Task: estimate the PET-OMat-S (machine-learned potential) result for α-elemental boron (R3̄m, No. 166) (-1% biaxial strain in the (0001) plane).
Answer: average κ_L at 300 K 132.1 W/m-K, κ_L (⊥ c, 300 K) 113.0 W/m-K, c-axis phonon thermal conductivity κ_ph at T = 300 K 170.4 W/m-K and isotropic average of the lattice thermal conductivity tensor at 300 K in the absence of isotopic disorder 158.8 W/m-K
In the lab, unstrained B (phase not stated) shows a thermal conductivity of 27 W/(m K) (300 K). In the lab, unstrained B (β-rhombohedral, R-3m) shows a thermal conductivity of 0.276 W/(cm K) (polycrystal, 300 K, recommended value, high purity).

Q: What does PET-OMat-S (machine-learned potential) give for zinc-blende aluminium arsenide (at 1.5 GPa)?
A: The average κ_L at 300 K is 74.67 W/m-K and the isotropic average of the lattice thermal conductivity tensor at 300 K in the absence of isotopic disorder is 74.67 W/m-K.
In experiments on AlAs (F-43m) at ambient pressure, the thermal conductivity is 0.91 W/(cm K).

Task: estimate the PET-MAD-S 1.6 (machine-learned potential) result for w-boron nitride (P6₃mc, No. 186) (at 9 GPa).
Answer: average κ_L at 300 K 776.3 W/m-K, κ_L (⊥ c, 300 K) 786.3 W/m-K, c-axis phonon thermal conductivity κ_ph at T = 300 K 756.3 W/m-K and isotropic average of the lattice thermal conductivity tensor at 300 K in the absence of isotopic disorder 1369 W/m-K
In experiments on BN (P63/mmc) at ambient pressure, the thermal conductivity is 3.3 W/(m K) (along c, 295 K, thermoreflectance). In experiments on BN (hexagonal, P63/mmc) at ambient pressure, the thermal conductivity is 390 W/(m K) (in the basal plane, 298 K, bulk). In experiments on BN (phase not stated) at ambient pressure, the thermal conductivity is 60 W/(m K) (ceramic, 298 to 373 K).

Task: estimate the PET-MAD-S 1.6 (machine-learned potential) result for B1 calcium monotelluride (at 2 GPa).
Answer: average κ_L at 300 K 11.74 W/m-K and isotropic average of the lattice thermal conductivity tensor at 300 K in the absence of isotopic disorder 12.28 W/m-K